Computed values

trigonal Sc3C2Br in P-3m1 | SevenNet-0 (machine-learned potential) | formation enthalpy: -1.01 eV atom⁻¹
Co3Ni3Cd2N2 in P-4m2 | PET-OMat-S (machine-learned potential) | formation enthalpy: -0.03 eV atom⁻¹
triclinic LuScFe2O6 (lutetium scandium iron oxide) in P1 | PBE+U | formation enthalpy: -2.87 eV atom⁻¹
tetragonal Sr2AlNbO6 (strontium aluminum niobium oxide) in P4/mmm | SevenNet-l3i5 (machine-learned potential) | formation enthalpy: -2.90 eV atom⁻¹
tetragonal YTaO4 (yttrium tantalum oxide) in P-4m2 | revPBE (remark: doubtful: it includes the strain energy of another functional's geometry) | formation enthalpy: -2.84 eV atom⁻¹ [measured: YTaO4 (M' monoclinic, P2/c): formation enthalpy -2067 kJ/mol (powder, 298 K, oxide melt solution calorimetry with literature oxide enthalpies)]
tetragonal LaCo3Si (lanthanum cobalt silicide) in P4/nmm | PBE | formation enthalpy: -0.29 eV atom⁻¹
rutile (TiO2) | PBE (remark: doubtful: it includes the strain energy of another functional's geometry) | formation enthalpy: -2.99 eV atom⁻¹ [measured: formation enthalpy -932 kJ/mol (rutile, 298 K)]
Fe7CoMnNi5 in P4mm | r2SCAN (remark: doubtful: it includes the strain energy of another functional's geometry) | formation enthalpy: 0.01 eV atom⁻¹